DFT results

* Sc<sub>3</sub>RhIn<sub>3</sub>Si<sub>2</sub> in P-62m: DFT-PBEsol bulk resistivity at room temperature 31.9 micro-ohm cm
* PbHfO<sub>3</sub> in R3m: HSE12s calculated direct band gap 4.277 eV [lab value: PbHfO3 (perovskite, Pbam): band gap 3.4 eV (optical measurement)]
* CaMgSn<sub>2</sub>O<sub>6</sub> in Imm2: DFT-PBEsol (remark: doubtful: the cell and its end members may not have kept one structure) E<sub>mix</sub> (ref. CaSnO<sub>3</sub> and MgSnO<sub>3</sub>, both Imma) 11.47 meV per atom
* LiZnPSe<sub>4</sub> in I-4: r²SCAN0 calculated direct band gap 4.023 eV
* CaAg<sub>2</sub>In in Fm-3m, at 1.5 GPa: DFT-r2SCAN lattice parameter a 6.950 angstrom, volumetric mass density 7.333 g/cm3, mean distance to the closest neighbouring atom 3.009 angstrom, minimum first-shell distance around Ag 3.009 angstrom, d<sub>max</sub> from Ag to its first coordination shell 3.009 angstrom, volumetric strain -2.251 %
* Sc4HfRu in P4/mmm: DFT-HSE06 bulk modulus K 80 GPa
* Cs<sub>3</sub>KAg<sub>2</sub>P<sub>2</sub> in Pm: DFT-PBEsol (remark: doubtful) ε<sub>∞</sub> (isotropic average) 7.121, direction-averaged n(0) 2.668
* Zr<sub>3</sub>S<sub>4</sub>Te<sub>2</sub> in P-3m1, at 3 GPa: DFT-HSE06 calculated electronic band gap 0.00 eV